{"compound": "Cu1 Mg1 Sr1", "space_group": "P4/nmm, no. 129", "method": "HSE06", "formation energy [eV per atom]": -0.06}
{"compound": "Br6 Ge1 Rb1 Sb1", "space_group": "P312, no. 149", "system": "+1% uniaxial strain along [0001]", "method": "DD-PBE0", "theoretical energy gap [eV]": 4.22}
{"compound": "Cd4 S4 Se1 Zn1", "space_group": "R3m, no. 160", "method": "r²SCAN+D3(BJ)", "effective mass of electrons [m₀]": 0.15}
{"compound": "Cu6 In3 Nb2 Ta1", "space_group": "Cmmm, no. 65", "method": "r2SCAN", "volume per atom [Å^3/atom]": 15.6}
{"compound": "Pb1 Se1 Sn1 Te1", "space_group": "P21/m, no. 11", "system": "+1.2% shear strain between [100] and [010]", "method": "HSE06", "theoretical energy gap [eV]": 0.55}
{"compound": "Cs2 Pd1 Se2", "space_group": "Immm, no. 71", "method": "PBEsol", "lowest zone-centre optic mode frequency (negative when imaginary) [cm⁻¹]": 43.03}
{"compound": "Cu2 Mg1 S4 Si1", "space_group": "I-42m, no. 121", "method": "ωB97X", "theoretical energy gap [eV]": 7.78, "measured": "Cu2 Mg1 S4 Si1 (Pmn21): optical gap 3.2 eV (at an unstated temperature, by diffuse reflectance)"}
{"compound": "La1 S3 Sc1", "space_group": "Cmcm, no. 63", "method": "HSE06", "theoretical energy gap [eV]": 1.27}
{"compound": "Mo1 Pt3", "space_group": "Pmmn, no. 59", "method": "PBEsol", "calculated density [g/cc]": 18.91, "average distance from each atom to its closest neighbor [Å]": 2.718, "a-axis lattice constant [Å]": 4.538, "b [Å]": 5.464, "lattice parameter c [Å]": 4.826, "mean bond length between the Pt site and its 12 nearest neighbours [Å]": 2.768}
{"compound": "Ag1 Au1 S4", "space_group": "P2/c, no. 13", "method": "PBEsol", "remark": "without LO-TO splitting", "ω_max(Γ) [cm⁻¹]": 453}
{"compound": "F1 La1 Lu1 N1 Se1", "space_group": "C2/m, no. 12", "method": "r2SCAN", "maximum zone-centre vibrational frequency of the computational cell [cm⁻¹]": 559.1}
{"compound": "Pb2SBr2", "space_group": "R-3m", "method": "r²SCAN+rVV10", "calculated density [g/cc]": 6.445, "average distance from each atom to its closest neighbor [Å]": 3.007, "a-axis lattice constant [Å]": 4.282, "lattice parameter c [Å]": 29.51, "mean bond length between the S site and its 6 nearest neighbours [Å]": 2.994}